According to DFT-PBEsol, diopside (MgCaSi₂O₆) has a static k value of 9. In experiments on it, the static permittivity is 7.16 (diopside, 60 Hz, 250 mesh powder in liquid, powder in dielectric liquid).
At the DFT-PBE level, ScInAl2N4 (I-4) (+2% biaxial strain in the (001) plane) shows a static k value of 11.
At the DFT-PBEsol level, HfSnO4 (R-3m) shows a static k value of 26.
At the PBE+D3(BJ) level, tetragonal BaO2 (I4/mmm) (+1.6% biaxial strain in the (100) plane) shows a static k value of 17. In the lab, unstrained BaO2 (I4/mmm) shows a static permittivity of 10.7 (298 K, at 2 MHz).
At the DFT-PBEsol level, AlScN₂ (C2/m, No. 12) shows a static k value of 40.
At the DFT-PBE level, Li3Bi (P63/mmc) (remark: doubtful) shows a static k value of 14.
According to DFT-PBEsol, wurtzite LiBr (-3% uniaxial strain along [1-100]) has a static k value of 5. In experiments on unstrained LiBr (Fm-3m), the static permittivity is 13.25 (tabulated).
According to DFT-PBE, antifluorite Li2S (Fm-3m) (+3.6% biaxial strain in the (110) plane) has a static k value of 9.
At the DFT-PBEsol level, layered CoLiO₂ (+4.5% uniaxial strain along [0001]) (remark: doubtful) shows a static k value of 18.
At the DFT-PBEsol level, K3NaS2O8 (P-3m1) (at 2.5 GPa) shows a static k value of 7.
At the DFT-PBEsol level, Ba2H3NO6 (P-62m) (+2% uniaxial strain along [0001], other dimensions held) shows a static k value of 10.
At the DFT-PBE level, Al₃P₂As (P3m1, No. 156) (-3.6% uniaxial strain along [0001]) shows a static k value of 11.